Computed values

* Li2IrSn (F-43m): DFT (r2SCAN) electrical resistivity of a square nanowire 8 nm wide at 300 K (r2SCAN) 22.8 μΩ cm
* orthorhombic NaInTe (Cmcm): hybrid DFT (HSE06) theoretical band-gap energy 0.36 eV
* Ba(SH)2 (P21/m): r2SCAN+rVV10 net magnetization 0.00 μB/atom
* cubic Cs2LiInCl6 (Fm-3m): r2SCAN+rVV10 mean atomic volume 26.8 Å³/atom [observed: Cs2LiInCl6 (R-3m): volume = 28.02 Å³/atom (diffraction)]
* Cu4Zn3Ga (Im-3m), compare: elements: DFT (PBEsol) volume calculated with the PBEsol functional 12.43 Å³/atom, PBEsol formation energy -0.106 eV per atom
* tetragonal ScSn2 (I41/amd): r2SCAN, from the optical spectrum free-carrier plasma frequency ωp 4.30 eV
* CaPdIn4 (Cmcm): DFT (r2SCAN) mass density 7.10 g cm⁻³, E_compound − E_competing phases 11 meV/atom, atomization energy per atom 3.16 eV per atom, density of states at the Fermi energy 0.32 per eV per atom
* Cu2GeS4 (P-3m1): DFT (PBEsol) E_form -0.27 eV per atom